| crystal | symmetry | case | experiment | functional | volume [Å³ per atom] |
|---|---|---|---|---|---|
| tsumoite (BiTe) | - | - | volume = 33.89 Å³/atom (diffraction) | LDA | 32.8 |
| SnBe2GeP4 | I-4 | - | - | HSE06 | 18.5 |
| SnZnTi6 | P-6m2 | - | - | r²SCAN | 17.1 |
| Ta3B2 | P4/mbm | - | - | LDA | 12.1 |
| Ir3Ti2Mg | P-3m1 | - | - | r²SCAN | 14.8 |
| Zr2As3Se | P4mm | - | - | r2SCAN+rVV10 | 19.3 |
| CaAlTaO5 | C2/c | - | CaAlTaO5 (P21/c): volume = 12.47 Å³/atom (170 K, diffraction) | r²SCAN | 12.6 |
| Zn5In2S8 | I-4m2 | - | - | LDA | 20.4 |
| TiCrF6 | I4/mmm | - | - | r2SCAN+U | 15.5 |
| BaSn3S4 | Pm | - | - | r2SCAN+rVV10 | 26.4 |
| VZnO3 | C2/c | - | - | r2SCAN+U | 10.8 |
| AlLaRaO4 | P2_12_12_1 | - | - | r²SCAN | 15.4 |
| Th5GeS4 | Immm | - | - | r²SCAN | 24.4 |
| Fe5P4O16 | P-1 | - | - | HSE06 | 12.5 |
| PaCsO3 | Pm-3m | - | - | r2SCAN+rVV10 | 17.2 |
| Mn2As | P4/nmm | - | volume = 14.86 Å³/atom (diffraction) | r²SCAN | 15.7 |
| Zr5As2Te4 | R-3m | - | - | r²SCAN | 25.0 |
| Hf3AsN | Cmcm | - | - | r²SCAN | 16.0 |
| LiNbN2 | Pnma | - | - | r2SCAN+rVV10 | 11.7 |
| CdSr3O | P4/mmm | - | - | r²SCAN | 28.4 |
| Nb3HfC4 | Pm-3m | - | - | r²SCAN | 11.5 |
| Ta6C5 | C2/m | - | - | r²SCAN | 12.0 |
| TiZr3Pb4O12 | Pm | - | - | r²SCAN | 14.2 |
| Mg2BaO3 | Cmc2_1 | no spin | - | r²SCAN | 15.0 |
| In6Ir | P4/mmm | - | - | r²SCAN | 24.1 |
| HgAgSe | C2/m | - | - | r²SCAN | 25.9 |
| CdAg2GeTe2Se2 | C2 | - | - | HSE06+D3 | 27.8 |
| Ga15CoSi8Te8 | C2 | - | - | r2SCAN+rVV10 | 25.1 |
| HfCu2Ba2Se5 | C2/m | - | - | r²SCAN | 25.1 |
| In2CdTe4 | R-3m | no spin | In2CdTe4 (I-4): volume = 34.10 Å³/atom (diffraction) | r2SCAN+rVV10 | 29.9 |
| NiTaO4 | I41md | - | - | r2SCAN+U | 10.7 |
| LaCa3O4 | C2/m | - | - | r²SCAN | 14.7 |